Q: What does HSE06 give for RbLaSe$_{2}$ in R$\bar{3}$m, no. 166?
A: The net magnetic moment μ is 0.00 μB/atom.

Q: What does r2SCAN give for ScInO$_{3}$ in R3c, no. 161?
A: The density is 5.64 g/cm³, the decomposition energy ΔE$_{d}$ (compound minus competing phases) is 48 meV/atom and the cohesion energy is 5.80 eV atom⁻¹.

Task: estimate the PBE result for Sc$_{5}$In$_{3}$N in I4/mcm, no. 140 (no spin).
Answer: density 4.90 g/cm³, cohesion energy 4.32 eV atom⁻¹ and electronic DOS g(E$_{F}$) 0.59 per eV per atom

Task: estimate the r2SCAN result for RbMnSb$_{2}$ in I4/mmm, no. 139.
Answer: net magnetic moment μ 0.00 μB/atom

Q: What does HSE06 give for Ba$_{2}$Mg(BO$_{3}$)$_{2}$ in R$\bar{3}$m, no. 166?
A: The calculated energy gap is 6.61 eV.

Q: What does r2SCAN+rVV10 give for NiF$_{2}$ in R$\bar{3}$m, no. 166 (remark: the magnetic order is undecided)?
A: The largest local moment is 1.72 μB, the μ$_{0M}$ is 0.00 T and the energy change from FM to the most stable non-FM ordering is 0.0 meV per magnetic atom.
Experimentally, NiF2 (tetragonal, P42/mnm) has an ordered moment of 2 μB (for Ni, 23 K).

Task: estimate the r2SCAN+rVV10 result for NbSCl$_{3}$ in P$\bar{1}$, no. 2.
Answer: ΔH$_{f}$ -1.42 eV atom⁻¹

Task: estimate the r2SCAN result for Ba$_{2}$CuO$_{2}$(CO$_{3}$) in P$\bar{4}$2$_{1}$m, no. 113.
Answer: net magnetic moment μ 0.00 μB/atom

Q: What does r2SCAN give for CdInCrS4 in Imma?
A: The largest local moment is 2.79 μB, the μ$_{0M}$ is 0.00 T and the energy change from FM to the most stable non-FM ordering is -9 meV per magnetic atom.

Task: estimate the PBE result for PrRu4Si2 in Cmmm (nonmagnetic calculation) (remark: 4f levels left out).
Answer: calculated energy gap 0.00 eV

Q: What does r2SCAN+rVV10 give for Cs$_{2}$CuPdF$_{6}$ in I4/mmm, no. 139?
A: The modulus of rigidity is 32 GPa and the E-modulus is 81 GPa.

Q: What does r2SCAN+U give for Ba$_{3}$Ti$_{2}$Tc$_{2}$O$_{11}$ in Pm, no. 6?
A: The calculated E$_{g}$^dir is 0.81 eV.

Q: What does r2SCAN+rVV10 give for RbS in P$\bar{6}$2m, no. 189?
A: The cell volume per atom is 33.8 Å³ per atom.
Experiment gives RbS (R-3m) a volume of 39.38 Å³/atom (diffraction).

Task: estimate the PBEsol, harmonic result for ThOsBr in P$\bar{3}$m1, no. 164.
Answer: lowest Γ-point optical phonon frequency (PBEsol, negative if imaginary) 48 1/cm, PBEsol maximum zone-center phonon frequency without the nonanalytic term 172 1/cm, PBEsol frequency of the softest cell-doubling mode (negative values denote imaginary modes) 5 1/cm, GGA-PBEsol frequency of the leading phonon instability (negative, 0 if absent) 0 1/cm, ω$_{max}$ (PBEsol phonons) 176 1/cm and mean vibrational frequency calculated with the PBEsol functional 90 1/cm

Task: estimate the r2SCAN+rVV10 result for Ho(OH)3 in R3.
Answer: density 4.11 g/cm³ and decomposition energy ΔE$_{d}$ (compound minus competing phases) 122 meV/atom
When Ho(OH)3 (P63/m) is measured, the density is 6.02 g/cm³.

Task: estimate the r2SCAN result for Mg3TiO4 in P2/c.
Answer: net magnetic moment μ 0.00 μB/atom